{"compound": "La₂Pt₃NiGa₄", "space_group": "P-4m2", "system": "neutral interstitial Ga, 30-atom cell, from the pure elements", "method": "MACE-MPA-0 (machine-learned potential)", "formation energy E_f [eV]": 1.00}
{"compound": "TiMo3", "space_group": "P21/m", "method": "r2SCAN-L", "remark": "doubtful: it includes the strain energy of another functional's geometry", "heat of formation [eV/atom]": -0.14}
{"compound": "SnZrO₃", "space_group": "R-3", "system": "neutral O vacancy, 40-atom cell", "method": "CAM-B3LYP", "computed E_LUMO − E_HOMO [eV]": 4.464}
{"compound": "bcc tantalum", "method": "MS0", "atomic volume [Å3/atom]": 17.5, "expt.": "volume 18.06 Å³/atom (diffraction)"}
{"compound": "BeZnS2", "space_group": "Pna21", "system": "(100) surface, 15.5 Å film", "method": "DFT-LDA", "electron affinity (EA) [eV]": 3.38}
{"compound": "Ba₂O", "space_group": "P4/nmm", "system": "(100) surface, 10.1 Å film", "method": "HSE", "computed bandgap [eV]": 0.00}
{"compound": "MgZr₆Al", "space_group": "P4/mmm", "system": "Mn-for-Mg substitution, 1 in 4", "method": "r²SCAN", "unit-cell edge length a [angstrom]": 4.424, "cell length c [angstrom]": 8.821, "⟨d⟩ from the doped site to its 12 NNs [angstrom]": 3.125, "relative variation of the volume per atom [%]": -0.555}
{"compound": "Ag2Cu7", "space_group": "C2/m", "system": "neutral N interstitial, 27-atom cell", "method": "r²SCAN", "displacement d_max of the most displaced host atom [angstrom]": 0.155}
{"compound": "ZrNb₂Te₆", "space_group": "C2/m", "method": "r2SCAN+rVV10", "electronic DOS in a window of about ±0.2 eV centered on the Fermi energy [states/eV per atom]": 0.505}
{"compound": "Mo₂ReSnS₈", "space_group": "Cm", "system": "vanadium-for-Mo substitution, 1 in 4", "method": "r²SCAN", "electronic DOS in a window of about ±0.4 eV centered on the Fermi energy [states/eV per atom]": 0.194}
{"compound": "Y₃LuSi₄", "space_group": "Cm", "method": "HSE", "electronic DOS in a window of about ±0.4 eV centered on the Fermi energy [states/eV per atom]": 0.468}
{"compound": "Ag4Sn3Se8", "space_group": "R-3m", "system": "neutral Se vacancy (4-fold site), 30-atom cell", "method": "GGA-PBEsol", "electronic DOS in a window of about ±0.4 eV centered on the Fermi energy [states/eV per atom]": 0.406}